First-principles data

Al4PAs3 (space group Pm) by DFT-r2SCAN (remark: doubtful) → mean electron effective mass 0.31 m_e
SrWO4 (space group C2/c), neutral W vacancy, 24-atom cell by DFT-PBEsol (remark: doubtful: it relaxed to a cell whose proportions differ from the given one's by over 8%) → net spin moment of the cell 6 μB, largest spin moment on one atom 1.221 μB
TiNiSi2 (titanium nickel silicide) (space group Pmn2_1, #31), (100) surface plane, film 5.7 angstroms in thickness by RPBE → work function 4.30 eV
Ta2CAl(11-20) surface (space group R-3m, #166), film 4.6 angstroms in thickness by DFT-PBE (remark: doubtful: it includes the strain energy of another functional's geometry) → surface energy 2.61 J/m2
In3PAs2(11-20) surface (space group P3m1, #156), film 6.4 angstroms in thickness by DFT-PBEsol → electron affinity 4.59 eV
cubic potassium hexabromoplatinate(IV), (111) surface plane, film 5.8 angstroms in thickness by PET-MAD-S 1.6 (machine-learned potential) → surface energy 0.08 J/m2
SnGeSi4 (space group Imm2), (010) surface, 6.1 Å film, hydrogen-capped by DFT (LDA) (remark: doubtful: it includes the strain energy of another functional's geometry) → surface energy relative to the bulk and H2 molecules 0.160 J/m²
fcc La (space group Fm-3m), (311) surface, 10.8 Å film by DFT-PBEsol → computed band gap 0.00 eV; vs expt.: bulk La (Fm-3m): band gap = 0 eV (a metal, no gap)